Computed values

At the r2SCANh level, RbInS2 in C2/c shows a calculated Eg of 3.3 eV.
At the HSE06+D3 level, RbBiGeS4 in P21/c shows a calculated Eg of 2.5 eV. Measurements on RbBiGeS4 (monoclinic) find a band gap of 2.23 eV.
At the B3LYP level, fayalite (Fe2SiO4) shows a calculated Eg of 3.1 eV.
At the PBE0 level, PbCu2O2 in C2/c shows a calculated Eg of 2.5 eV. As measured, it has a band gap of 1.7 eV (powder, optical measurement).
According to r2SCAN+rVV10, orthorhombic LaRhO3 has a calculated Eg of 0.9 eV. In the lab, LaRhO3 (Pnma) shows a band gap of 1.35 eV.
According to r2SCAN0, SrAl2O4 in P21 has a calculated Eg of 7.1 eV. In experiments on SrAl2O4 (P21), the band gap is 6.5 eV.
According to vdW-DF3-opt2, RbCuZrSe3 in Cmcm has a calculated Eg of 0.2 eV. Experimentally, RbCuZrSe3 (Cmcm) has a band gap of 0.95 eV (diffuse reflectance).
At the SCAN level, Ba2HgS5 in Pnma shows a calculated Eg of 2.0 eV.
At the HSE level, SrCd2Sb2 in P-3m1 shows a calculated Eg of 0.6 eV.
According to HSE06+D3, NaYTe4O10 in P42/nbc has a calculated Eg of 4.6 eV.
According to r2SCANh, TlCl in Pm-3m has a calculated Eg of 3.0 eV. Experiment gives it a band gap of 3.2 eV (cubic).
According to r2SCANh, Ni2SiO4 in Fd-3m has a calculated Eg of 4.3 eV.
According to B3LYP, rock-salt MgS in Fm-3m has a calculated Eg of 4.2 eV.
At the QSGW with the vertex level, wurtzite AlN in P63mc (r2SCAN-optimized structure) shows a calculated Eg of 6.6 eV. In the lab, it shows a band gap of 6.2 eV (wurtzite, 298 K).
At the optB86b-vdW level, La2O2Te in I4/mmm shows a calculated Eg of 2.1 eV.
At the RPBE level, tetragonal CsAuCl3 perovskite shows a calculated Eg of 1.3 eV.
At the r2SCAN0 level, cubic Zr3N4 (r2SCAN-optimized structure) shows a calculated Eg of 2.5 eV. Experiment gives it a band gap of 1.6 eV (cubic (c-Zr3N4)).
According to HSEsol, wurtzite ZnS has a calculated Eg of 3.4 eV. When ZnS (P63mc) is measured, the band gap is 3.91 eV (2H, 2 K, gap at Gamma).
At the G0W0 from HSE06 level, ferberite (FeWO4) in P2/c (after r2SCAN+U structural relaxation) shows a calculated Eg of 2.2 eV.
According to GGA-PBEsol, KSb in P21/c has a calculated Eg of 0.7 eV. Experimentally, KSb (P21/c) has a band gap of 0.9 eV.
At the LC-ωPBE level, chalcopyrite AgFeSe2 in I-42d (r2SCAN-optimized structure) shows a calculated Eg of 6.2 eV. As measured, it has a band gap of 0.23 eV (chalcopyrite).
At the r2SCAN0 level, gaspéite (NiCO3) shows a calculated Eg of 7.2 eV.
At the HSE level, Sn2P2S6 in Pc (remark: it relaxed far from the starting structure) shows a calculated Eg of 2.9 eV.
According to HSE, Bi2Ge3O9 in P63/m has a calculated Eg of 4.7 eV.
According to revPBE+D3, AuI in P42/ncm has a calculated Eg of 1.2 eV.
At the r2SCAN+rVV10's gap plus its shift to 300 K, by r2SCAN's harmonic phonons, and in part a learned potential's expansion of a structure that it relaxed and DFT didn't level, rock-salt RbBr in Fm-3m (on the r2SCAN+rVV10 structure) shows a calculated Eg of 4.2 eV. In experiments on it, the band gap is 7.2 eV (rock salt, mostly low-temperature values).
According to HSE, Mg2Pb in Fm-3m (r2SCAN-optimized structure) has a calculated Eg of 0.2 eV.
According to QSGW, olivine-type BeAl2O4 (r2SCAN-optimized structure) has a calculated Eg of 11.3 eV. As measured, BeAl2O4 (Pnma) has a band gap of 9.0 eV (chrysoberyl, single crystal).
At the PBEsol with ACBN0's U's level, marshite (CuI) (geometry: r2SCAN-rVV10) shows a calculated Eg of 2.5 eV. In experiments on it, the band gap is 2.95 eV (sphalerite, 298 K, direct).
At the r2SCAN0 level, zircon-type YbPO4 shows a calculated Eg of 6.6 eV.
According to BLYP, CsCu2I3 in Cmcm (remark: it relaxed far from the starting structure) has a calculated Eg of 1.9 eV.
At the QSGW with the vertex level, Tl3TaS4 in I-43m (on the r2SCAN+rVV10 structure) shows a calculated Eg of 3.8 eV. As measured, Tl3TaS4 (I-43m) has an optical gap of 2.6 eV (optical transmittance edge).